Calculated properties

crystal; symmetry; system; measured; functional; result
GaScO3; P6_3cm; temperature: 300; -; Boltzmann equation in the hybrid HSE06; "mean lattice thermal conductivity at 300 K by the Boltzmann equation in HSE06 11.89 W/(m K); lattice thermal conductivity in its worst direction at 300 K by the Boltzmann equation in HSE06 11.77 W/(m K); ratio of the best direction's lattice thermal conductivity to the worst's at 300 K by the Boltzmann equation in HSE06 1.03; mean width of the phonons, as a share of their frequency, at 300 K by the Boltzmann equation in HSE06 1.91 %; share of the lattice thermal conductivity that is tunnelling between modes at 300 K by the Boltzmann equation in HSE06 7.13 %"
GeSi2; P-3m1; -; -; r²SCAN+rVV10; bulk modulus 90 GPa
AlNaS2; Pbca; -; -; hybrid DFT (HSE06); calculated band gap 4.72 eV
rhombohedral molybdenum diboride; -; -; -; DFT (r2SCAN); "width of the hyperbolic range of photon energy 0.00 eV; chroma C* 4; lightness L* 74; redness a* 0.00; yellowness b* 4; least plasma energy over polarisations 5.58 eV"
Fe4CoRh; P3m1; -; -; DFT (r2SCAN); energy of formation -0.16 eV/atom
LaMnGeO5; Pbam; -; -; r²SCAN+U; density 5.87 g/cm³
Al6Sr2Ba7O18; Pnnm; -; -; DFT (r2SCAN); volume 16.6 Å³/atom
HgSrBaGe; Imma; -; -; DFT (r2SCAN); "shear modulus 15 GPa; Young's modulus 39 GPa"
SnAl3KP4; P3m1; -; -; Boltzmann equation in r²SCAN+rVV10; "share of the lattice thermal conductivity that is tunnelling between modes at 300 K by the Boltzmann equation in r2SCAN 0.72 %; ratio of the lattice thermal conductivity in r2SCAN with dispersion forces at 300 K in the best direction to that in the worst 10.2; lattice thermal conductivity in r2SCAN with dispersion forces at 300 K in the worst direction 1.53 W/(m K); mean width of the phonons, as a share of their frequency, in r2SCAN with dispersion forces at 300 K 0.6 %; mean lattice thermal conductivity at 300 K by the Boltzmann equation in r2SCAN 10.98 W/(m K)"
PtCo4; I4/m; -; -; DFT (r2SCAN); "density 12.05 g/cm³; energy above competing phases 58 meV/atom; cohesive energy 4.95 eV/atom; states at Fermi level 0.92 per eV per atom"
fluorite-type copper dialuminide; -; -; CuAl2 (I4/mcm): volume = 14.96 Å³/atom (diffraction); DFT (r2SCAN); volume 15.7 Å³/atom
YF3 (yttrium(III) fluoride); P-3c1; -; -; DFT (r2SCAN); "shear modulus 59 GPa; Young's modulus 154 GPa"